Experimentally, InAs (F-43m) has a band gap of 0.36 eV (cubic, 300 K). When cubic indium arsenide (F$\bar{4}$3m, cubic) is calculated with r2SCAN0, the theoretical E$_g$^dir is 1.26 eV.
We ran DFT-HSE06 on NaCl-type ytterbium monoselenide (on the r2SCAN+rVV10 structure) and found that its theoretical E$_g$^dir is 1.10 eV.
When TaCl$_4$ (tantalum tetrachloride) (C2/m, monoclinic) is calculated with r2SCANh, the theoretical E$_g$^dir is 2.14 eV.
We ran DFT (LDA) on SrSeO4 (P21/c) and found that its theoretical E$_g$^dir is 3.91 eV.
We ran revPBE+D3 on NaLuS$_2$ (sodium lutetium sulfide) (R$\bar{3}$m, rhombohedral) and found that its theoretical E$_g$^dir is 3.20 eV.
In the lab, InKSe2 (C2/c) shows an optical gap of 2.71 eV (at an unstated temperature, from a Tauc plot of absorption, on a film). We ran vdW-DF2 on InKSe$_2$ (C2/c, monoclinic) (remark: it relaxed far from the starting structure) and found that its theoretical E$_g$^dir is 1.01 eV.
In the lab, S4Sc2Zn (Fd-3m) shows a band gap of 2.07 eV (powder, diffuse reflectance). We ran G0W0 from r2SCAN on S$_4$Sc$_2$Zn (Fd$\bar{3}$m, cubic) (on the r2SCAN structure) and found that its theoretical E$_g$^dir is 2.13 eV.
When InI (indium(I) iodide) (Cmcm, orthorhombic) is calculated with HSE06+D3, the theoretical E$_g$^dir is 1.45 eV.
Measurements on CdCs2Se8Sn3 (P212121) find a band gap of 2.16 eV (orthorhombic). When CdCs$_2$Se$_8$Sn$_3$ (P2$_1$2$_1$2$_1$, orthorhombic) is calculated with HSE06, corrected for spin-orbit coupling, the theoretical E$_g$^dir is 2.27 eV.
When marcasite-type osmium diphosphide is calculated with r2SCANh, the theoretical E$_g$^dir is 1.80 eV.
We ran G0W0 from r2SCAN, plus r2SCAN's shift by spin-orbit coupling on SbSeI (Pnma) (on the r2SCAN+rVV10 structure) and found that its theoretical E$_g$^dir is 2.05 eV.
We ran PBE0 on Na$_2$SiO$_3$ (sodium metasilicate) (Cmc2$_1$, orthorhombic) and found that its theoretical E$_g$^dir is 6.75 eV.